| formula | symmetry | system | observed | functional | remark | result |
|---|---|---|---|---|---|---|
| TiW2 | I4/mmm | (100) surface, 11.0 Å film | - | HSE12s | - | calculated bandgap energy 0.00 eV |
| Y8Zn2In(110) surface | #12 | 9.6 Å thick | - | GGA-PBEsol | - | workfunction 2.99 eV |
| CaCuO2 | P4/mmm | P substituting for O, 1 in 16 | - | SevenNet-l3i5 (machine-learned potential) | - | energy of substitution 4.66 eV |
| W3GaAl3Ge2 | #5 | - | - | r²SCAN | - | unit cell dimension a 4.829 Å; b-axis length 8.358 Å; lattice parameter c 6.672 Å; density ρ 10.45 g/cm3; mean nearest-neighbour distance 2.603 Å; angle β between the conventional lattice vectors a and c 90.37 degrees |
| V4C2PS | #187 | - | - | LAK | - | electronic density of states near the Fermi level (within about 0.4 eV) 0.564 states/eV per atom |
| Cu2HgSiS2Se2(110) surface | #42 | 13.9 Å thick | - | r²SCAN | - | CBM depth below vacuum 5.42 eV |
| Sc3Te4 | Cmmm | neutral Te vacancy (4-fold site), 28-atom cell, Sc-rich | - | GGA-PBEsol | - | defect formation enthalpy ΔHf 1.26 eV |
| ordered CuAlS0.5Te1.5 | #5 | - | - | HSE06 | - | electron effective mass 0.21 m_e |
| La5Sn3Br | #193 | neutral tin on the bromine site (SnBr), cell size N_atoms = 36 | - | GGA-PBEsol | - | electronic density of states near the Fermi level (within about 0.4 eV) 0.934 states/eV per atom |
| Sb2OS2 (antimony oxysulfide) | #36 | (100) surface plane, 3.9 Å thick | - | rVV10 | doubtful: the cells may differ in a second way, such as a distortion that only some of them made, so their differences needn't come from the stated change | CBM depth below vacuum 4.22 eV |
| SnSi6C(010) surface | #8 | 5.5 Å thick | - | r²SCAN | - | CBM depth below vacuum 4.85 eV |
| ordered InSe0.5S0.5 | - | two-dimensional crystal | - | HISS | - | calculated largest energy gap near the Fermi level 2.801 eV; calculated E_LUMO − E_HOMO 2.801 eV |
| Ru3NiAl4 | #139 | platinum dopant on a nickel site (PtNi), substituted fraction x = 1/4 | - | HISS | - | electronic density of states near the Fermi level (within about 0.4 eV) 0.256 states/eV per atom |
| Ag2HgSnSSe3 | Cm | In substituting for Hg, 1 in 4 | - | vdW-DF3-opt1 | - | calculated E_LUMO − E_HOMO 0.000 eV |
| PbFCl-type NdSF | - | - | volume = 17.88 Å³/atom (diffraction) | GGA-PBEsol | - | volume per atom 17.2 A^3/atom |
| In5GaSe3S3 | #156 | silicon dopant on a gallium site (SiGa), substituted fraction x = 1/4 | - | r2SCAN+rVV10 | - | energy of substitution 1.94 eV |